DFT results

B3NAs2 (Imm2) | r2SCAN | me* 0.36 m_0
Ba2AgO6I (Fm-3m), external pressure of 12 GPa | PBEsol | cell volume per atom 13.6 Å³/atom
rutile GeO2 (P42/mnm), +1.5% biaxial strain in the (001) plane, other dimensions held | PBE | E(ε) − E(0) 4.532 meV per atom | average in-plane normal stress (+ tensile, − compressive) 5.298 GPa
m-hafnium oxide | PBEsol | me* 1.40 m_0
ordered In0.25Ga0.75P (Cm), +3.6% isotropic strain within the (100) plane | PBEsol | lattice constant a 12.81 angstrom | b lattice parameter 4.057 angstrom | length of lattice vector c 7.047 angstrom | volumetric mass density 4.131 g/cc | average nearest-neighbor distance 2.394 angstrom | shortest P–neighbor distance in the first coordination shell 2.353 angstrom
gallium selenide (F-43m) | PET-MAD-S 1.6 (machine-learned potential) (remark: doubtful: it includes the strain energy of another functional's geometry) | total-energy difference E − E_P63mc 496.6 meV per atom
K3Cl2Br (P-3m1) | PBE | lowest zone-center optical phonon frequency (negative if imaginary) 79.15 1/cm
tungsten tin telluride WSnTe4 (P3m1) | PET-OMat-S (machine-learned potential) (remark: doubtful: it includes the strain energy of another functional's geometry) | formation energy per atom 0.09 eV per atom
TiNiZn2 intermetallic (Fm-3m) | PBEsol | cell volume per atom 13.0 Å³/atom
ordered Cd0.25Zn0.75O (Cm), uniaxial [100] strain of -1% | PET-OMAD-S+D3(BJ) (machine-learned potential) | cell volume per atom 12.5 Å³/atom
zabuyelite (lithium carbonate), -2.25% isotropic strain within the (100) plane | PBE | calculated VBM–CBM gap 5.06 eV [measured: unstrained Li2CO3 (C2/c): optical gap = 7.5 eV (roughly, between 7.1 and 7.6 eV by the onset's assumed shape, at 295 K, by reflection electron energy loss spectroscopy)]
Ni3SeO6 (R3) | BLYP (remark: not the ground state) | magnetic moment 0.60 Bohr magnetons per atom
fluorite-type CoSi2 (Fm-3m) | SevenNet-0 (machine-learned potential) (remark: without LO-TO splitting) | highest optical phonon frequency at Γ 319 1/cm
Hf3ZrS8 (C2/m), +3% uniaxial strain along [001] | rev-vdW-DF2 (remark: doubtful) | me* 0.56 m_0
gallium-I | LDA | cell volume per atom 18.7 Å³/atom [measured: volume = 19.59 Å³/atom (diffraction)]
In2GaP2As (I-4m2) | MACE-MPA-0 (machine-learned potential) | elastic constant C44 38.59 GPa | Poisson's ratio (Hill) 0.307 | empirical Vickers hardness estimate 4.266 GPa | longitudinal sound velocity vl (polycrystalline) 4.639 km s⁻¹ | vt (polycrystal) 2.446 km s⁻¹ | elastic Debye temperature θD 276.4 K
FeMnSSe (R3m), +2.4% isotropic strain within the (10-10) plane | MACE-MPA-0 (machine-learned potential) | E(ε) − E(0) 6.179 meV per atom | average in-plane normal stress (+ tensile, − compressive) 2.356 GPa
ordered AlSe0.625S0.375 (P3m1) | HSE06@PBE | calculated VBM–CBM gap 1.94 eV
NiCu9 intermetallic (P-6m2), uniaxial [11-20] strain of -1% | PBEsol | lattice constant a 2.505 angstrom | length of lattice vector c 20.74 angstrom | volumetric mass density 9.357 g/cc | average nearest-neighbor distance 2.479 angstrom | shortest Ni–neighbor distance in the first coordination shell 2.479 angstrom | longest Ni–neighbour distance in the first coordination sphere 2.505 angstrom
alpha-titanium nitride bromide, uniaxial [001] strain of -1.5% | PBE+D3(BJ) | lattice constant a 3.350 angstrom | b lattice parameter 3.929 angstrom | length of lattice vector c 8.141 angstrom | volumetric mass density 4.394 g/cc | average nearest-neighbor distance 2.198 angstrom | shortest N–neighbor distance in the first coordination shell 2.001 angstrom [measured: TiNBr (Pmmn): a = 3.349, b = 3.927, c = 8.332 Å (diffraction, on the paper's own axes)]
A15 Mo3Pt, uniaxial [111] strain of -1.6% | PBEsol | cell volume per atom 15.2 Å³/atom [measured: unstrained Mo3Pt (Pm-3n): volume = 15.50 Å³/atom (diffraction)]
rocksalt ytterbium monoselenide, +2% isotropic strain within the (001) plane | PBE | E(ε) − E(0) 8.430 meV per atom | average in-plane normal stress (+ tensile, − compressive) 2.539 GPa
CoNiCu2 intermetallic (P4mm) | r2SCAN | magnetic moment 0.57 Bohr magnetons per atom
ordered Mg0.5Zn0.5SiO3 (R3) | PBEsol | formation energy per atom -2.58 eV per atom
Zr5Nb3 (Pm) | r2SCAN | electronic DOS in a window of about ±0.2 eV centered on the Fermi energy 1.159 states/eV per atom
β′-NbRu, external pressure of 20 GPa | PBEsol (remark: doubtful: the average over energy may be far from the value at the Fermi level itself, and can even change the other way) | electronic DOS in a window of about ±0.2 eV centered on the Fermi energy 1.081 states/eV per atom
LuCu2InO4 (P-3m1) | r2SCAN+D3(BJ) (remark: doubtful) | reciprocal of the direction-averaged inverse hole effective mass 3.271 m_0
ZrPtS2Se2 (Pm) | GW (G0W0 from PBE) | calculated smallest valence-to-conduction band gap at the same k-point 1.258 eV
potassium arsenite (Pbcm), +2% isotropic strain within the (100) plane | PBEsol | static relative permittivity 7.8
cobalt niobium tungsten oxide Co2NbWO8 (C2/m) | PBE+U | formation energy per atom -2.06 eV per atom
IrRh intermetallic (Pmmm), uniaxial [001] strain of -1.5% | WC | calculated VBM–CBM gap 0.00 eV
ZrTaTi2Si4 (Pmm2), at 12 GPa | PBE | electronic DOS in a window of about ±0.2 eV centered on the Fermi energy 0.496 states/eV per atom